Sr₄Ag intermetallic [Pm-3m] by PET-OMat-S (machine-learned potential) (remark: without LO-TO splitting) -> highest optical phonon frequency at Γ 139 cm-1
ZnHgSe2 [P3m1] by SevenNet-l3i5 (machine-learned potential) -> min. optical phonon freq. at Γ (imag. as negative) 20.74 cm-1
Nb₂FePtSn₂ intermetallic [I-42d] by GGA-PBEsol (remark: doubtful) -> average electron effective mass 0.26 m0
SrZrAg₂Zn₂ intermetallic [P-3m1] by DFT-LDA -> volume 20 Å3/atom
CaLu₃ intermetallic [P-6m2] by r²SCAN-L -> mean density of states in a window of roughly ±0.2 eV centred on EF 1.615 states/eV per atom, avg. Fermi velocity vF 1.381 10⁵ m/s
ZnSiO₃ (zinc metasilicate) [Pm-3m] by r²SCAN -> theoretical band-gap energy 0.5 eV
strontium gold antimonide Sr₂AuSb [Fm-3m] by r²SCAN -> cell parameter a 7.882 Å, mass per unit volume 6.699 g/cm3, mean distance to the closest neighbouring atom 3.413 Å
CdGeTeO₆ [P312] by MS0 -> volume 12 Å3/atom
W₂S₃Te [Imm2] by vdW-DF-C09 -> directional harmonic mean hole mass ⟨1/mh*⟩⁻¹ 1.639 m0
CuIn3P2Se2 [P-4m2] by HSEsol -> theoretical band-gap energy 0.8 eV
Mo₃Cr intermetallic [Pm-3n] by PET-OMAD-S (machine-learned potential) -> Hill shear modulus 94.39 GPa, Hill Young's modulus EH 252.2 GPa, elastic constant C11 456.0 GPa, elastic constant C12 156.0 GPa, elastic constant C44 68.60 GPa, Poisson's ratio (Hill) 0.336
titanium gallium phosphide Ti₆Ga₂P [P-62m] by MS-PBEl -> mean density of states in a window of roughly ±0.2 eV centred on EF 0.764 states/eV per atom
cesium sodium fluoride CsNa₂F₃ [Immm] by r²SCAN+D3(BJ)-ATM -> low-frequency dielectric constant 6
PdIn₂ intermetallic [I4/mcm] by DFT-LDA (remark: doubtful) -> mean density of states in a window of roughly ±0.2 eV centred on EF 0.373 states/eV per atom
reidite (ZrSiO4) [I41/a] by rigid-ion Morse (force field) -> volume 10 Å3/atom; vs observed: volume 10.09 Å³/atom (diffraction)
Ba₂TiGeO₆ [Fm-3m] by GGA-PBEsol -> ΔEf -2.8 eV atom⁻¹
yttrium ruthenium boride YRu₂B₂ [I4/mmm] by r²SCAN (remark: without LO-TO splitting) -> highest optical phonon frequency at Γ 589 cm-1
TiAu₂Sn intermetallic [P4/mmm] by DFT-LDA -> ΔEf -0.3 eV atom⁻¹
V2Ir3Mg [P4/mmm] by TM -> ΔEf -0.4 eV atom⁻¹
gallium aluminum arsenide GaAlAs₂ [Cm] by GGA-PBEsol (remark: doubtful) -> average ε∞ 11.19, mean long-wavelength refractive index 3.345
Ti₃VRh₂Pt₂ intermetallic [Fmmm] by GGA-PBEsol (remark: not the ground state; doubtful) -> bulk modulus 225 GPa
calcite-type GaBO3 [R-3c], +1.6% uniaxial strain along [0001], other dimensions held by GGA-PBEsol -> strain energy per atom 1.659 meV atom⁻¹, stress along the uniaxial loading direction (positive for tension) 4.225 GPa
Ag2Zn2AlGaS6 [P1] by GGA-PBEsol -> volume 20 Å3/atom
tantalum molybdenum tungsten carbide Ta₂MoWC₃ [R3m] by HISS+SOC -> mean density of states in a window of roughly ±0.2 eV centred on EF 0.390 states/eV per atom
Li3NbSe3Te [R3m] by PET-OMAD-S (machine-learned potential) -> bulk modulus 9 GPa
L11 PtCu [R-3m], +3% isotropic strain within the (11-20) plane by r²SCAN -> length of lattice vector c 13.17 Å, mass per unit volume 15.18 g/cm3, mean distance to the closest neighbouring atom 2.661 Å, shortest Cu–X distance (X in the first shell) 2.661 Å, largest Cu–ligand distance in the first coordination shell 2.764 Å, lattice strain perpendicular to the (11-20) planes -2.026 %; vs observed: unstrained PtCu (hongshiite, R-3m): density 15.63 g/cm³; unstrained PtCu (L1_1 (rhombohedral, ordered), R-3m): a = 2.7, c = 12.9 Å
GdSbO₄ [P2/c] by PBEsol+SOC -> largest local magnetic moment (spin contribution) 6.739 μB, largest single-atom μ_orb (magnitude) 0.017 μB
hafnium cobalt phosphide HfCoP [P-62m] by SOGGA -> volume 13 Å3/atom
SrBi2O4 [C2/m] by LAK (remark: doubtful: it includes the strain energy of another functional's geometry) -> ΔEf -1.9 eV atom⁻¹
lead cadmium zinc selenide PbCd₂ZnSe₄ [Pm], under biaxial strain of +2.4% in the (001) plane, other dimensions fixed by HSE -> min. optical phonon freq. at Γ (imag. as negative) 26.44 cm-1
Cs3Ta2NbO9 [Cmmm] by GGA-PBEsol -> min. optical phonon freq. at Γ (imag. as negative) -327.7 cm-1, average ε∞ 6.736, mean long-wavelength refractive index 2.595
Si3N2O3 [Cmcm] by GGA-PBEsol (remark: without LO-TO splitting) -> highest optical phonon frequency at Γ 988 cm-1